r2SCAN+D3(BJ) predicts that a sheet of Mo2SSe3 [Pmc21] (2 layers) has a calculated bandgap energy of 1.13 eV.
PBEsol gives CePd2Al2In6 [C2/m] a total magnetic moment per atom of 0.09 μB per atom.
PBEsol gives the (010) surface of Cu2HfS3 [P21/m] (5.5 Å film) an IP of 5.04 eV.
SevenNet-0+D3(BJ) (machine-learned potential) predicts that CsScHgF6 [P312] has an isotropic shear modulus μ (Hill approximation) of 8.39 GPa, a polycrystalline Young's modulus (Hill) of 22.57 GPa, an elastic stiffness coefficient c11 of 48.00 GPa, an elastic stiffness coefficient c12 of 32.33 GPa, an elastic stiffness coefficient c13 of 14.83 GPa and an elastic stiffness coefficient c33 of 23.38 GPa.
MS1 predicts that K substituting for Sr (14-fold site) in Sr3Mg2 [P4/mbm] (1 in 24) has a density of states within about 0.4 eV of the Fermi energy of 1.014 states/eV per atom.
r2SCAN gives P incorporated on the Sb sublattice in CoZnSb [F-43m] (1 in 8) a density of states within about 0.4 eV of the Fermi energy of 0.695 states/eV per atom.
r2SCAN gives Mg6MnGa2 [P-62m] (remark: not the ground state) a lattice parameter a of 8.081 Å, a length of lattice vector c of 3.138 Å, a ρ of 3.183 g cm⁻³, an avg. NN distance rNN of 2.894 Å and a shortest interatomic contact of 2.856 Å.
PBEsol gives Ba3AsPS8 [P3m1] a heat of formation of -1.21 eV per atom.
HSE06 gives Hf6MnZn5 [Immm] a density of states within about 0.4 eV of the Fermi energy of 0.331 states/eV per atom.
PBEsol gives Ca4ZnAl [P4/mmm] a density of states within about 0.2 eV of the Fermi energy of 0.759 states/eV per atom, an isotropic shear modulus μ (Hill approximation) of 17.03 GPa, a polycrystalline Young's modulus (Hill) of 42.26 GPa, an elastic stiffness coefficient c11 of 49.97 GPa, an elastic stiffness coefficient c12 of 12.67 GPa and an elastic stiffness coefficient c13 of 21.75 GPa.
r2SCAN+SOC gives a neutral Cu-on-Pt antisite defect (site 1 of 4) in Pt9CuZn2 [P4/mmm] (48-atom cell, from the pure elements) (remark: doubtful: it includes the strain energy of another functional's geometry) a formation energy of 0.12 eV.
r2SCAN predicts that Cs2Zn2STe2 [C2/m] has a heat of formation of -1.01 eV per atom.
PBEsol gives the (100) surface of WFeIr2 [I4/mmm] (3.8 Å film) a work function of 5.06 eV.
r2SCAN predicts that Al substituting for Se (3-fold site) in Bi2Se3O10 [C2/c] (1 in 6) has a cell spin magnetic moment of 1 μ_B and a largest atomic spin magnetic moment of 0.258 μ_B.
BEEF-vdW gives Fe incorporated on the Mn sublattice in Ti2MnIr2CoAl2 [P-4m2] (1 in 4) (remark: doubtful: it includes the strain energy of another functional's geometry) an energy of substitution of -0.24 eV.
HSE06 gives Ag2MnSiS4 [I-42m] a total magnetic moment per atom of 0.62 μB per atom.
MACE-MPA-0 (machine-learned potential) predicts that a neutral As-on-Zr antisite defect (14-fold site) in Zr6RhAs2 [P31m] (27-atom cell, from the pure elements) has a formation energy of 0.28 eV.
HSE06 gives a neutral As-site vacancy (site 2 of 3) in Ga5AlP3As3 [P3m1] (36-atom cell) a calculated largest energy gap near the Fermi level of 0.301 eV and a calculated energy separation between the highest filled and lowest empty states of 0.000 eV.
PBEsol gives huntite-type NdAl3B4O12 a lattice parameter a of 9.344 Å and a length of lattice vector c of 7.278 Å. As measured, NdAl3B4O12 (R32) has a = 9.342 Å (huntite).
r2SCAN predicts that the (100) surface of PdNi4 [C2/m] (7.2 Å film) has a total magnetic moment per atom of 0.69 μB per atom.
r2SCAN gives the (100) NaHgPS4 surface [I-4] (15.9 Å film) (remark: doubtful: the cells may differ in a second way, such as a distortion that only some of them made, so their differences needn't come from the stated change) an EA of 3.22 eV.
PBEsol gives Se incorporated on the As sublattice in Sr2SbSnAs [P-1] (1 in 6) an energy of substitution of -1.06 eV.
AM05 predicts that the (11-20) surface plane of Ru (elemental ruthenium) [R-3m] (4.0 Å film) (remark: doubtful: it includes the strain energy of another functional's geometry) has a surface energy σ of 3.61 J/m2.
N12 gives the (100) LaMn2SiN surface [Cmcm] (5.7 Å film) (remark: not the ground state) a work function of 3.36 eV.
r2SCAN gives Sb2InS4Cl [P-1] a mean atomic volume of 24.2 Å³ per atom. Experimentally, Sb2InS4Cl (C2/m) has a volume of 24.32 Å³/atom (293 K, diffraction).
r2SCAN predicts that Ni incorporated on the Co sublattice in CoPt4 [I4/mmm] (1 in 5) has a density of states within about 0.4 eV of the Fermi energy of 1.078 states/eV per atom, a spin polarisation of the electronic states near the Fermi level of -23.75 %, a cell spin magnetic moment of 15.13 μ_B and a largest atomic spin magnetic moment of 2.241 μ_B.
PBEsol gives Ca2IrRhGa [C2] a mean atomic volume of 19.9 Å³ per atom.
MS0 gives Sn2Se3 [P-3m1] a density of states within about 0.2 eV of the Fermi energy of 0.343 states/eV per atom.
r2SCAN0 gives Fe incorporated on the Ta sublattice (site 2 of 2) in SrTa4O11 [P6_322] (1 in 8) a calculated largest energy gap near the Fermi level of 1.864 eV, a calculated energy separation between the highest filled and lowest empty states of 1.864 eV, a cell spin magnetic moment of 3 μ_B and a largest atomic spin magnetic moment of 3.222 μ_B.
HLE16 predicts that Ga incorporated on the Li sublattice in ilmenite lithium metaniobate (1 in 8) has a calculated largest energy gap near the Fermi level of 2.550 eV and a calculated energy separation between the highest filled and lowest empty states of 1.337 eV. In the lab, undoped LiNbO3 (R3c) shows an optical gap of 3.8 eV (optical absorption).
PBEsol gives the (101) Ca2Rh surface [I4/mcm] (6.9 Å film) a calculated bandgap energy of 0.00 eV.
LDA predicts that a neutral N interstitial in VRh3 [P63/mmc] (24-atom cell, V-rich) (remark: doubtful: it includes the strain energy of another functional's geometry) has a formation energy of -0.02 eV.